{"formula": "Ga₂AlP₃", "sg": "P3m1", "xc": "PET-OMat-S (machine-learned potential)", "remark": "without LO-TO splitting", "highest Γ-point phonon frequency [cm^-1]": 431}
{"formula": "α-tin", "sg": "Fd3̄m", "case": "ε_biax = +1.5% in the (001) plane, all other strains zero", "xc": "GFN1-xTB (tight binding)", "remark": "without LO-TO splitting", "highest Γ-point phonon frequency [cm^-1]": 208, "observed": "Sn (diamond cubic (alpha-Sn), Fd-3m): highest zone-centre phonon 198 cm⁻¹ (film, 300 K, Raman spectroscopy)"}
{"formula": "Ga₄PAs₂Sb", "sg": "Pm", "xc": "GGA-PBEsol", "remark": "without LO-TO splitting", "highest Γ-point phonon frequency [cm^-1]": 338}
{"formula": "Al2Ru", "sg": "P-3m1", "xc": "GGA-PBEsol", "remark": "without LO-TO splitting", "highest Γ-point phonon frequency [cm^-1]": 350}
{"formula": "ZrN (zirconium nitride)", "sg": "P6₃/mmc", "case": "(0001) plane strained biaxially by -4.5%", "xc": "WC", "remark": "without LO-TO splitting", "highest Γ-point phonon frequency [cm^-1]": 645}
{"formula": "Mg₃CdO₄", "sg": "Pm3̄m", "xc": "SevenNet-0 (machine-learned potential)", "remark": "without LO-TO splitting", "highest Γ-point phonon frequency [cm^-1]": 523}
{"formula": "CaCdHg₆S₈", "sg": "P4̄2m", "xc": "LDA", "remark": "without LO-TO splitting", "highest Γ-point phonon frequency [cm^-1]": 311}
{"formula": "SbAs (antimony arsenide)", "sg": "R3m", "case": "shear strain of +1.5% between the [112̄0] and [0001] directions", "xc": "LDA", "remark": "without LO-TO splitting", "highest Γ-point phonon frequency [cm^-1]": 178}
{"formula": "GeCSi₁₀", "sg": "Cm", "case": "shear strain of +2.25% between the [010] and [001] directions", "xc": "r²SCAN", "remark": "without LO-TO splitting", "highest Γ-point phonon frequency [cm^-1]": 683}
{"formula": "Pb₂SeTe", "sg": "R3̄m", "case": "ε_biax = +2% in the (0001) plane, all other strains zero", "xc": "LDA", "remark": "without LO-TO splitting", "highest Γ-point phonon frequency [cm^-1]": 120}
{"formula": "Au₄GaSb", "sg": "R3", "xc": "PET-OMat-S (machine-learned potential)", "remark": "without LO-TO splitting", "highest Γ-point phonon frequency [cm^-1]": 162}
{"formula": "epsilon-TiH2", "sg": "I4/mmm", "xc": "vdW-DF2", "remark": "without LO-TO splitting", "highest Γ-point phonon frequency [cm^-1]": 1336}
{"formula": "GeSi₃", "sg": "P3m1", "case": "(0001) plane strained biaxially by +2.4%", "xc": "PET-OMat-S (machine-learned potential)", "remark": "without LO-TO splitting", "highest Γ-point phonon frequency [cm^-1]": 457, "observed": "Si0.75Ge0.25 (diamond-type random alloy, Fd-3m): highest zone-centre phonon 502 cm⁻¹ (film, 300 K, Raman scattering)"}
{"formula": "LaAlSe₃", "sg": "I4̄m2", "xc": "PET-OMat-S+D3(BJ) (machine-learned potential)", "remark": "without LO-TO splitting", "highest Γ-point phonon frequency [cm^-1]": 363}
{"formula": "MoFeSn", "sg": "P63/mmc", "xc": "PET-OMat-S (machine-learned potential)", "remark": "without LO-TO splitting", "highest Γ-point phonon frequency [cm^-1]": 227}
{"formula": "Mg₂PdZn", "sg": "P4/mmm", "case": "uniaxial strain ∥ [110]: -1%", "xc": "GGA-PBEsol", "remark": "without LO-TO splitting", "highest Γ-point phonon frequency [cm^-1]": 296}
{"formula": "Ge₂Cd₂SeTe₃", "sg": "Pmmm", "xc": "PET-OMat-S (machine-learned potential)", "remark": "without LO-TO splitting", "highest Γ-point phonon frequency [cm^-1]": 118}
{"formula": "HfSeS", "sg": "P3̄m1", "case": "(0001) plane strained biaxially by +3%", "xc": "PET-MAD-S 1.6+D3(BJ) (machine-learned potential)", "remark": "without LO-TO splitting", "highest Γ-point phonon frequency [cm^-1]": 304}
{"formula": "LaScAl₂O₆", "sg": "Imm2", "xc": "GGA-PBEsol", "remark": "without LO-TO splitting", "highest Γ-point phonon frequency [cm^-1]": 748}
{"formula": "HfZr3Si4", "sg": "Pmmm", "xc": "PET-OMAD-S (machine-learned potential)", "remark": "without LO-TO splitting", "highest Γ-point phonon frequency [cm^-1]": 346}
{"formula": "Mo₂Al₃", "sg": "I4/mmm", "xc": "PET-MAD-S 1.6 (machine-learned potential)", "remark": "without LO-TO splitting", "highest Γ-point phonon frequency [cm^-1]": 373}
{"formula": "LaSc₂S₄I", "sg": "P4/mmm", "case": "-3% [100] uniaxial strain, lateral dimensions fixed", "xc": "GGA-PBEsol", "remark": "without LO-TO splitting", "highest Γ-point phonon frequency [cm^-1]": 353}
{"formula": "Al2NP", "sg": "P-6m2", "xc": "LDA", "remark": "without LO-TO splitting", "highest Γ-point phonon frequency [cm^-1]": 721}
{"formula": "Hf₂TaNbN₄", "sg": "Pmm2", "xc": "SevenNet-0 (machine-learned potential)", "remark": "without LO-TO splitting", "highest Γ-point phonon frequency [cm^-1]": 609}
{"formula": "HfWC", "sg": "P3m1", "xc": "PET-OMat-S (machine-learned potential)", "remark": "without LO-TO splitting", "highest Γ-point phonon frequency [cm^-1]": 634}
{"formula": "BiSb3Se6", "sg": "R3m", "xc": "PET-OMAD-S+D3(BJ) (machine-learned potential)", "remark": "without LO-TO splitting", "highest Γ-point phonon frequency [cm^-1]": 211}
{"formula": "Zn₂SeTe", "sg": "P3m1", "xc": "MACE-MPA-0 (machine-learned potential)", "remark": "without LO-TO splitting", "highest Γ-point phonon frequency [cm^-1]": 190}
{"formula": "BaCu2S2", "sg": "I4/mmm", "case": "-1% uniaxial strain along [100]", "xc": "PET-MAD-S 1.6 (machine-learned potential)", "remark": "without LO-TO splitting", "highest Γ-point phonon frequency [cm^-1]": 299}
{"formula": "AgInPCl", "sg": "P3m1", "case": "(101̄0) plane strained biaxially by +4.5%", "xc": "PET-OMAD-S+D3(BJ) (machine-learned potential)", "remark": "without LO-TO splitting", "highest Γ-point phonon frequency [cm^-1]": 331}
{"formula": "Hf₂ZrTiS₈", "sg": "P2/m", "xc": "SevenNet-0+D3(BJ) (machine-learned potential)", "remark": "without LO-TO splitting", "highest Γ-point phonon frequency [cm^-1]": 338}
{"formula": "TiS2", "sg": "P-3m1", "case": "+3% biaxial strain in the (0001) plane", "xc": "LDA", "remark": "without LO-TO splitting", "highest Γ-point phonon frequency [cm^-1]": 360}
{"formula": "Sr₄Al₂TaNbO₁₂", "sg": "I4/mmm", "xc": "GGA-PBE", "remark": "without LO-TO splitting", "highest Γ-point phonon frequency [cm^-1]": 924}